First-principles data

* rhombohedral AlSbSeTe2 [R3m]: LDA bulk modulus 39 GPa
* fcc titanium: LDA bulk modulus 121 GPa [measured: Ti (hcp, P63/mmc): bulk modulus 108 GPa]
* tetragonal CoPdSn4 [P4/mmm]: RPBE bulk modulus 83 GPa
* rock-salt hafnium(III) nitride: GGA-PBEsol bulk modulus 293 GPa [measured: bulk modulus 306 GPa (rock salt)]
* Cu3ZnO4 [Pmm2]: SevenNet-l3i5 (machine-learned potential) bulk modulus 97 GPa
* cubic elemental silicon (Si) [Ia-3]: r²SCAN bulk modulus 93 GPa [measured: bulk modulus 117 GPa (Si-III (bc8), pressure derivative fixed at 5, compression)]
* cubic platinum (Pt) [Fm-3m]: GGA-PBE bulk modulus 252 GPa [measured: bulk modulus 277 GPa (fcc)]
* tetragonal Ti2Ta2Co5Ni [P4mm]: PET-OMat-S (machine-learned potential) bulk modulus 179 GPa
* monoclinic Bi2ScAlO6 [C2/m]: MACE-MPA-0 (machine-learned potential) bulk modulus 111 GPa
* rhombohedral Sr2Zn4TlIn [R-3m]: PBE+D3 bulk modulus 35 GPa
* tetragonal PbSrGe2O6 [P4/mmm], same cell size and shape as BaSrGe2O6: GGA-PBE bulk modulus 135 GPa
* cubic gold (Au) [Fm-3m]: LDA bulk modulus 195 GPa [measured: bulk modulus 167 GPa (fcc, ultrasonic)]